First-principles data

1. spinel CdCr₂S₄ in #227: DFT-PBE calculated energy gap 0.50 eV; vs expt.: optical gap = 1.6 eV (spinel, 298 K)
2. SrHfO₃ in #127: DFT-PBEsol V/N 13.5 Å^3/atom
3. Sc₂AlN₃ in #164, +2% axial strain in the [11̄00] direction: MACE-MPA-0 (machine-learned potential) (remark: without LO-TO splitting) highest optical phonon frequency at Γ 676 cm⁻¹
4. HfLu in #187, keeping the HfZr lattice: DFT-PBE electronic density of states near the Fermi level (within about 0.2 eV) 1.244 states/eV per atom, Fermi-surface average of vF 2.802 10⁵ m/s
5. Ag₂TaNbO₆ in #146, -2% equibiaxial strain in (0001): DFT-PBE calculated energy gap 1.41 eV
6. Ga2AlAs3 in P3m1: DFT-PBE elastic tensor component C33 132.1 GPa, elastic tensor component C44 35.76 GPa
7. CaMgZn4As4 in P2/m, -3.6% biaxial strain in the (001) plane: PBEsol+D3(BJ) (remark: without LO-TO splitting) highest optical phonon frequency at Γ 279 cm⁻¹
8. Al₆N₅As in #155: rVV10 V/N 15.4 Å^3/atom
9. rutile NbO₂: AM05 electronic density of states near the Fermi level (within about 0.2 eV) 0.511 states/eV per atom
10. Ag in R-3m, at 8 GPa: MS2 electronic density of states near the Fermi level (within about 0.2 eV) 0.268 states/eV per atom, Fermi-surface average of vF 13.10 10⁵ m/s
11. klockmannite CuSe in P63/mmc, +2% uniaxial strain along [0001], other dimensions held: PET-OMAD-S (machine-learned potential) strain energy 3.126 meV/atom, uniaxial tensile stress (negative in compression) 2.532 GPa
12. HfTiO₄ in #119, under 10 GPa: SevenNet-l3i5 (machine-learned potential) V/N 12.3 Å^3/atom
13. GaAlN₂ in #6, +0.75% equibiaxial strain in (100): DFT-PBEsol calculated energy gap 1.72 eV
14. PbZrSe₃ in #99: SCAN calculated min. direct gap 1.450 eV
15. MgBr2 in R-3m: GW (G0W0@PBEsol) calculated energy gap 6.50 eV; vs expt.: MgBr2 (P-3m1): band gap = 8.2 eV
16. Ti₂Ni in #140: PET-OMat-S (machine-learned potential) V/N 14.8 Å^3/atom; vs expt.: Ti2Ni (Fd-3m): volume = 14.94 Å³/atom (diffraction)